[GW (G0W0@PBE)] AlBN2 (space group P3m1): calculated minimum direct band gap = 6.489 eV
[HSE06@PBE] Mg2CdZnS4 (space group I-42m), +1.2% biaxial strain parallel to (001): calculated minimum direct band gap = 3.213 eV
[WC] BaCaOSe (space group P4/mmm), pressure: 1.5 GPa: calculated minimum direct band gap = 1.527 eV
[HSE03] beta-silicon nitride (space group P6_3/m): calculated minimum direct band gap = 5.687 eV; vs experiment: Si3N4 (cubic spinel, Fd-3m): band gap = 4.8 eV (powder, soft X-ray absorption and emission spectroscopy)
[PBE0@PBE] gallium(II) sulfide (space group R3m): calculated minimum direct band gap = 3.034 eV; vs experiment: GaS (P63/mmc): smallest direct gap = 2.92 eV (modulated reflectance at room temperature)
[HSE06@PBE] Sr2PdO3 (space group Immm), +2.4% biaxial strain parallel to (001): calculated minimum direct band gap = 1.930 eV
[PBE] VSbO5 (space group Amm2), shear strain of +2.25% between the [001] and [010] directions: calculated minimum direct band gap = 1.166 eV
[HSE06@PBE] 4H-silicon carbide, pressure: 3 GPa: calculated minimum direct band gap = 4.444 eV; vs experiment: SiC (cubic, F-43m) at ambient pressure: smallest direct gap = 6.0 eV (300 K)
[LDA] orthorhombic BaF2 (space group Pnma): calculated minimum direct band gap = 6.883 eV; vs experiment: BaF2 (Fm-3m): smallest direct gap = 11.0 eV (far-UV reflectance)
[PBE] HfSi3O8 (space group Immm): calculated minimum direct band gap = 3.613 eV
[HSE06@PBE] Ga5AlN6 (space group Cm), pressure: 2.5 GPa: calculated minimum direct band gap = 3.410 eV
[r2SCAN+D3(BJ)] bismuth monobromide (space group C2/m): calculated minimum direct band gap = 0.984 eV
[HSE06@PBE] cubic calcium zirconate (space group Pm-3m): calculated minimum direct band gap = 5.653 eV
[PBE] Sc2AlN3 (space group Immm): calculated minimum direct band gap = 1.643 eV
[LDA] Ga4TeSe2S (space group P3m1), +1% [11-20] uniaxial strain (remark: doubtful: the gap is so narrow that the bands may be crossed or inverted): calculated minimum direct band gap = 0.142 eV
[GW (G0W0@PBE)] CsAu3O2 (space group P-3m1): calculated minimum direct band gap = 3.366 eV